PBE0 run on AgAuGa2S4 [P2221], 2 + 2 superlattice finished: calculated band gap E_g = 2.13 eV
LDA run on Mo2IrCo [I4/mmm, tetragonal] (remark: doubtful: it includes the strain energy of another functional's geometry) finished: ΔE_f = -0.17 eV atom⁻¹
mBJ run on NaSrHgBi [F-43m, cubic] finished: m_h* (harmonic average over directions) = 0.267 m₀
r²SCAN run on GdYIn2Al4 [P4/mmm, tetragonal], 1/1 superlattice finished: magnetization M = 0.89 μB per atom
MACE-MPA-0 (machine-learned potential) run on AuRhS2 [P2/c, monoclinic] finished: volume = 19.1 Å³/atom
OFR2 run on TiPtCuAu [I-4m2] (remark: doubtful: it includes the strain energy of another functional's geometry) finished: ΔE_f = -0.46 eV atom⁻¹
MACE-MPA-0 (machine-learned potential) run on Sr2CuO3 [Immm, orthorhombic] finished: volume = 14.9 Å³/atom [experimental value: volume = 14.54 Å³/atom (diffraction)]
PBEsol run on BaSnN2 [I-42d, tetragonal] finished: volume = 18.1 Å³/atom
PBEsol run on Pd2B [Pnnm, orthorhombic] finished: N(E) within ~0.4 eV of E_F = 0.265 states/eV per atom, Hill shear modulus = 49.72 GPa, modulus of elasticity (Hill average) = 137.8 GPa, isotropic Poisson ratio (VRH) = 0.385, polycrystalline longitudinal sound velocity = 5.169 km s⁻¹, S-wave velocity of the polycrystalline material = 2.232 km s⁻¹
PBEsol run on Sr4AgAuO4F2 [C2/m] (remark: doubtful) finished: m_h* (harmonic average over directions) = 7.432 m₀
r²SCAN run on Co4Ni4N [I4/mmm, tetragonal], 1/1 superlattice finished: N(E) within ~0.4 eV of E_F = 0.954 states/eV per atom, near-E_F spin polarization = -72.32 %, largest local spin magnetic moment μ_spin = 1.704 μ_B
HSE06 run on Zr2WAu [P4/mmm, tetragonal] finished: N(E) within ~0.4 eV of E_F = 0.608 states/eV per atom
LDA run on A15 V3Ir (remark: doubtful: it includes the strain energy of another functional's geometry) finished: ΔE_f = -0.51 eV atom⁻¹
AM05 run on CaBiSbO4 [Cm, monoclinic], 1/1 superlattice (remark: doubtful: it includes the strain energy of another functional's geometry) finished: ΔE_f = -1.80 eV atom⁻¹
r²SCAN run on SnS2 [I-42d, tetragonal] finished: electron effective mass m* = 0.38 m₀
PBEsol run on CoPdMn2 [R-3m] finished: ΔE_f = 0.20 eV atom⁻¹
HSE06 run on Cs5KSbAs [P3m1, trigonal], 2/2 superlattice finished: calculated band gap E_g = 0.39 eV
PBEsol run on UCo4Sn [F-43m] finished: lattice constant a = 6.853 angstrom, theoretical density = 12.23 g/cc, average nearest-neighbor distance = 2.541 angstrom, average distance from Co to its 6 nearest neighbors = 2.423 angstrom
v2-sregTM run on Ti4ZnRh [P4/nmm], 2 + 2 superlattice finished: N(E) within ~0.4 eV of E_F = 0.701 states/eV per atom
HSE06 run on HfLi2Ag2Hg [Cm, monoclinic] finished: volume = 18.2 Å³/atom
r2SCAN+D3(BJ) run on Ti2PSe2, two-dimensional crystal, double layer, interlayer rotation 180°, Se at the P top site finished: calculated band gap E_g = 0.00 eV
MGGAC run on MoRh2Al3 [P4/mmm] finished: magnetization M = 0.11 μB per atom
PBEsol run on CsRbBr2Cl4 [R-3m, rhombohedral], 1/1 superlattice finished: volume = 30.8 Å³/atom
LDA run on ScInN2 [Cmmm, orthorhombic], 1/1 superlattice finished: volume = 15.0 Å³/atom
r²SCAN run on HfZrIr3Ni3 [Pmm2, orthorhombic], 1/1 superlattice finished: ΔE_f = -0.65 eV atom⁻¹
PBEsol run on Mo [Im-3m] finished: bulk modulus B = 280 GPa [experimental value: bulk modulus = 267 GPa (isothermal, pressure derivative fixed from ultrasonics, diamond anvil cell XRD)]
LDA run on Li2PbPH [Cmcm, orthorhombic] (remark: doubtful: it includes the strain energy of another functional's geometry) finished: ΔE_f = -0.27 eV atom⁻¹
MACE-MPA-0 (machine-learned potential) run on CrCo2Ru [I-4m2, tetragonal] finished: ΔE_f = 0.09 eV atom⁻¹
r²SCAN run on Ce2Co2SiGeH2 [P4mm, tetragonal], 1/1 superlattice finished: theoretical density = 7.207 g/cc, average nearest-neighbor distance = 2.326 angstrom, lattice constant a = 3.924 angstrom, length of lattice vector c = 7.496 angstrom, average distance from Ge to its 4 nearest neighbors = 2.347 angstrom, average distance from Si to its 4 nearest neighbors = 2.269 angstrom
TASK run on ScAlN2 [Pmc21, orthorhombic] finished: electron effective mass m* = 0.67 m₀
rSCAN run on VMoC2 [P3m1, trigonal], 2/2 superlattice finished: N(E) within ~0.4 eV of E_F = 0.601 states/eV per atom
AM05 run on Ti3Nb3Si2 [Pmm2], 1 + 1 superlattice finished: volume = 15.8 Å³/atom